In the lab, SiO2 (phase not stated) shows a band gap of 9.2 eV. optB88-vdW predicts that SiO2 (C2/m) has a computed largest energy gap near the Fermi level of 6.503 eV and a computed occupied-unoccupied gap of 6.503 eV.
Measurements on Al2O3 (α (sapphire), R-3c) find a band gap of 8.8 eV. GW (G₀W₀@r2SCAN) gives Al2O3 (Pbcn) a computed largest energy gap near the Fermi level of 8.652 eV and a computed occupied-unoccupied gap of 8.652 eV.
As measured, undoped Cu2ZnGeS4 (orthorhombic, Pmn21) has a band gap of 2.04 eV. rev-vdW-DF2+U gives Co substituting for Cu in wurtzite-stannite Cu2ZnGeS4 (Pmn21) (25% Co) a computed largest energy gap near the Fermi level of 0.635 eV and a computed occupied-unoccupied gap of 0.635 eV.
r2SCAN0 predicts that LaBi3Fe4O12 (Pm) has a computed largest energy gap near the Fermi level of 3.504 eV, a computed occupied-unoccupied gap of 3.504 eV and a highest spin magnetic moment among all atomic sites of 4.264 μ_B.
hybrid DFT (HSE06) gives Bi_Tc in SrTcO3 (C2/m) (1 in every 6 substituted) a computed largest energy gap near the Fermi level of 1.603 eV.
DFT (r2SCAN) gives Cd3S2Se (Fdd2) a computed largest energy gap near the Fermi level of 1.343 eV and a computed occupied-unoccupied gap of 1.343 eV.
Measurements on undoped SnPSe3 (P21/c) find a band gap of 1.73 eV (single crystal). DD-r2SCANH predicts that Si_Sn in SnPSe3 (P21/c) (1 in every 8 substituted) has a computed largest energy gap near the Fermi level of 2.494 eV and a computed occupied-unoccupied gap of 2.494 eV.
hybrid DFT (HSE06) predicts that Tl4ZrS4 (C2/m) has a computed largest energy gap near the Fermi level of 1.821 eV and a computed occupied-unoccupied gap of 1.821 eV.
hybrid DFT (HSE06) gives Sn_Cu (site 1 of 2) in enargite-type Cu3PS4 (1 in every 12 substituted) a computed largest energy gap near the Fermi level of 1.665 eV and a computed occupied-unoccupied gap of 0.000 eV.
DFT (LDA) gives Sb_Te (site 2 of 2) in ordered MoS0.5SeTe0.5 (Cm) (1 in every 4 substituted) a computed largest energy gap near the Fermi level of 0.595 eV and a computed occupied-unoccupied gap of 0.000 eV.
DD-r2SCANH gives neutral v_Cd (site 2 of 2) in MgCd2Zn4O7 (Cm) (42-atom supercell) a computed largest energy gap near the Fermi level of 2.367 eV, a computed occupied-unoccupied gap of 0.000 eV, a net spin magnetic moment per cell of 2 μ_B and a highest spin magnetic moment among all atomic sites of 0.134 μ_B.
hybrid DFT (HSE06) gives I_Cl in KAgOsCl6 (P312) (1 in every 18 substituted) (remark: doubtful) a computed largest energy gap near the Fermi level of 1.393 eV.
HSE06+D3(BJ) predicts that Al_Sn (site 2 of 3) in HfSn3S5Se3 (Pm) (1 in every 9 substituted) has a computed largest energy gap near the Fermi level of 0.772 eV and a computed occupied-unoccupied gap of 0.000 eV.
DD-r2SCANH predicts that In_Tl in Tl3TaS3Se (R3m) (1 in every 12 substituted) has a computed largest energy gap near the Fermi level of 3.252 eV and a computed occupied-unoccupied gap of 3.252 eV.
hybrid DFT (HSE06) gives P_O (site 4 of 5) in Na2H4NiSe2O10 (P-1) (1 in every 20 substituted) a computed largest energy gap near the Fermi level of 1.844 eV, a computed occupied-unoccupied gap of 1.844 eV, a net spin magnetic moment per cell of 5 μ_B and a highest spin magnetic moment among all atomic sites of 1.782 μ_B.
PBE0 gives Mn substituting for Au in Rb2AuBi (Cmcm) (1 in 8) (remark: doubtful) a computed largest energy gap near the Fermi level of 0.907 eV.
When MgTe (F-43m) is measured, the band gap is 3.6 eV. hybrid DFT (HSE06) predicts that zinc-blende MgTe has a computed largest energy gap near the Fermi level of 3.287 eV and a computed occupied-unoccupied gap of 3.287 eV.
HSE06+D3(BJ) predicts that a neutral Ti-on-Hf antisite in HfTiS2Se2 (C2/m) (36-atom cell) has a computed largest energy gap near the Fermi level of 0.602 eV and a computed occupied-unoccupied gap of 0.602 eV.
hybrid DFT (HSE06) gives a two-dimensional (2D) nanosheet of WSe2 a computed largest energy gap near the Fermi level of 1.948 eV and a computed occupied-unoccupied gap of 1.948 eV.
DD-r2SCANH predicts that N_O (site 3 of 4) in Mg3Zn4O7 (C2) (1 in every 14 substituted) (remark: doubtful) has a computed largest energy gap near the Fermi level of 3.604 eV.
Experiment gives LaNbO4 (C2/c) an optical gap of 4.35 eV (from a fit that allows for excitons, at an unstated temperature, by diffuse reflectance, on a powder). HLE17 gives Pd substituting for Nb in fergusonite LaNbO4 (C2/c) (1 in 4) (remark: doubtful) a computed largest energy gap near the Fermi level of 0.977 eV.
hybrid DFT (HSE06) gives neutral v_Zn in ordered Hg0.5Zn0.5S0.5Te0.5 (I212121) (32-atom supercell) a computed largest energy gap near the Fermi level of 1.386 eV and a computed occupied-unoccupied gap of 1.386 eV.
hybrid DFT (HSE06) predicts that neutral Se_Pb (site 2 of 2) in Pb3SSe2 (C2/c) (36-atom supercell) has a computed largest energy gap near the Fermi level of 0.778 eV and a computed occupied-unoccupied gap of 0.778 eV.
LDA+U gives Rb2VMnF6 (Fm-3m) a computed largest energy gap near the Fermi level of 2.348 eV and a computed occupied-unoccupied gap of 2.348 eV.
hybrid DFT (HSE06) predicts that In2GaP2As (Cm) has a computed largest energy gap near the Fermi level of 1.191 eV and a computed occupied-unoccupied gap of 1.191 eV.
Experiment gives undoped BiNbO4 (P-1) a band gap of 3.36 eV (powder, diffuse reflectance). RS-DDH gives Lu substituting for Bi (6-fold site) in BiNbO4 (P-1) (1 in 4) a computed largest energy gap near the Fermi level of 4.099 eV and a computed occupied-unoccupied gap of 4.099 eV.
r2SCAN+D3(BJ) predicts that Cs_Ba (7-fold site) in Ba3VO6 (Cmc21) (16.7% Cs-doped) has a computed largest energy gap near the Fermi level of 2.479 eV and a computed occupied-unoccupied gap of 0.523 eV.
hybrid DFT (HSE06) gives MgHfO3 (R-3) a computed largest energy gap near the Fermi level of 6.759 eV and a computed occupied-unoccupied gap of 6.759 eV.
vdW-DF-cx gives ZrPtSSe3 (Pm) a computed largest energy gap near the Fermi level of 0.236 eV and a computed occupied-unoccupied gap of 0.236 eV.
HISS+SOC predicts that Ga substituting for In in In2AlBSb4 (Pmm2) (1 in 8) has a computed largest energy gap near the Fermi level of 0.473 eV and a computed occupied-unoccupied gap of 0.473 eV.
DFT (r2SCAN) predicts that BaGa2B2O7 (Cmcm) has a computed largest energy gap near the Fermi level of 4.865 eV and a computed occupied-unoccupied gap of 4.865 eV.
r2SCAN+rVV10 gives Co_Al in chalcopyrite LiAlTe2 (1 in every 10 substituted) a computed largest energy gap near the Fermi level of 0.974 eV and a computed occupied-unoccupied gap of 0.363 eV.